DFT results

With DFT (PBEsol), we obtain for the (0001) surface of Nb5Si3 [P63/mcm] a work function of 3.72 eV.
With derived from HSE06, and from the study of self-trapping (r2SCAN+rVV10, with the carrier's self-interaction removed), with any spin-orbit correction, we obtain for CrVO4-type indium vanadate a calculated band gap, with any spin-orbit shift, less the depth of the self-trapped hole's level of 3.53 eV.
Calculations on a (2 1 0)-oriented cesium tetrabromozincate surface [Pnma] with r2SCAN+rVV10 yield a surface energy of 0.20 J/m2.
With DFT (r2SCAN), we obtain for Pb3Th5 [P6_3/mcm] a density of 11.49 g/cm³, an energy above competing phases of 30 meV/atom, a cohesive energy of 5.16 eV/atom and a states at Fermi level of 0.63 per eV per atom.
Calculations on a (1 1 0)-oriented AlGaNiO4 surface [Imma] with DFT (r2SCAN) yield a surface energy of 1.72 J/m2.
With r2SCAN+rVV10, we obtain for a (0 0 1)-oriented Sn3KAs3 surface [Pnma] a surface energy of 0.34 J/m2.
Calculations on Heusler MnFe2Si with DFT (r2SCAN) yield a net magnetic moment of 0.00 μB/atom. Experiment gives it a saturation moment per atom of 0.525 μB (magnetization).
With HSE06+D3, we obtain for CdAg2SiSe4 [I-42m] a volume of 24.7 Å³/atom.